Computed values

Crystal & Symmetry & Case & Functional & Remark & Highest Γ-point phonon frequency [cm⁻¹] & observed \\
\hline
ordered HgS₀.₅Se₀.₅ & P3m1 & under biaxial strain of -2.25% in the (0001) plane & PBE & without LO-TO splitting & 237 & - \\
AlBAs2 & R3m & - & LDA & without LO-TO splitting & 644 & - \\
CePdSn & F-43m & - & r2SCAN & without LO-TO splitting & 142 & - \\
WP & P-6m2 & - & r2SCAN & without LO-TO splitting & 404 & - \\
CdBi₂ & P6/mmm & - & PET-OMAD-S (machine-learned potential) & without LO-TO splitting & 93 & - \\
Sc2AlN3 & P-3m1 & +3% uniaxial strain along [1-100] & MACE-MPA-0 (machine-learned potential) & without LO-TO splitting & 672 & - \\
ordered CoGe₀.₂₅Si₀.₇₅ & R3 & uniaxially strained by +1.5% along [0001] & MACE-MPA-0 (machine-learned potential) & without LO-TO splitting & 399 & - \\
Mg₃SeTe₂ & P3m1 & under biaxial strain of -1% in the (0001) plane & PBEsol & without LO-TO splitting & 306 & - \\
TiN & Fm-3m & on the lattice of ZrN & PBEsol & without LO-TO splitting & 267 & - \\
B₄AlP₄As & Imm2 & - & MACE-MPA-0 (machine-learned potential) & without LO-TO splitting & 510 & - \\
Ga4AlN5 & Cm & - & PET-OMat-S+D3(BJ) (machine-learned potential) & without LO-TO splitting & 719 & - \\
AgIn & P4/mmm & - & PBE & without LO-TO splitting & 127 & - \\
PtCoAl2 & P4/mmm & - & PBEsol & without LO-TO splitting & 418 & - \\
ScGaB2N4 & Amm2 & - & MACE-MPA-0 (machine-learned potential) & without LO-TO splitting & 824 & - \\
KCuH₃ & I4/mcm & uniaxially strained by -2.4% along [110] & PBEsol & doubtful: the cells may differ in a second way, such as a distortion that only some of them made, so their differences needn't come from the stated change; without LO-TO splitting & 1510 & - \\
AuAgSn₂ & P3m1 & - & SevenNet-l3i5 (machine-learned potential) & without LO-TO splitting & 133 & - \\
CoAg₂Al₅ & P-3m1 & - & PET-OMat-S (machine-learned potential) & without LO-TO splitting & 333 & - \\
Nd₂Li₃Ag & R-3m & - & MACE-MPA-0 (machine-learned potential) & without LO-TO splitting & 367 & - \\
TiTaRu₂ & P4/mmm & - & r2SCAN & without LO-TO splitting & 271 & - \\
antiperovskite Li₃OCl & - & - & PBEsol & without LO-TO splitting & 567 & - \\
TiMo & Cmmm & -0.5% uniaxial strain along [010] & PBE & without LO-TO splitting & 230 & - \\
CdTe & - & under biaxial strain of -1.2% in the (001) plane & PBE+D3(BJ) & without LO-TO splitting & 150 & unstrained CdTe (F-43m): highest zone-centre phonon 141 cm⁻¹ (Raman scattering) \\
Pb3C2Ge & Imm2 & - & MACE-MPA-0 (machine-learned potential) & without LO-TO splitting & 401 & - \\
ordered Hf₀.₂₅Zr₀.₅Ti₀.₂₅N & Pmm2 & - & PET-MAD-S 1.6 (machine-learned potential) & without LO-TO splitting & 663 & - \\
α-quartz GeO₂ & P3₂21 & - & PBEsol & without LO-TO splitting & 902 & highest zone-centre phonon 960 cm⁻¹ (Raman) \\
AuZn₂ & I4/mmm & uniaxially strained by +1.5% along [110] & PET-MAD-S 1.6 (machine-learned potential) & without LO-TO splitting & 171 & - \\
K₃ErI₆ & Fm-3m & - & PET-OMat-S (machine-learned potential) & without LO-TO splitting & 137 & - \\
Ti₃Cu₂Al₂ & I4mm & - & MACE-MPA-0 (machine-learned potential) & without LO-TO splitting & 278 & - \\
ordered Ga₀.₂₅Al₀.₇₅P₀.₅As₀.₅ & Pm & uniaxially strained by +2.4% along [001] & PBEsol & without LO-TO splitting & 406 & - \\
ordered Ge₀.₃₇₅Si₀.₆₂₅ & Amm2 & under biaxial strain of +1% in the (100) plane & SevenNet-0 (machine-learned potential) & without LO-TO splitting & 379 & - \\
ZrSi & Cmmm & with the lattice vectors of TiSi & WC & without LO-TO splitting & 440 & - \\
1T-HfSe₂ & P-3m1 & - & PET-MAD-S 1.6+D3(BJ) (machine-learned potential) & without LO-TO splitting & 231 & - \\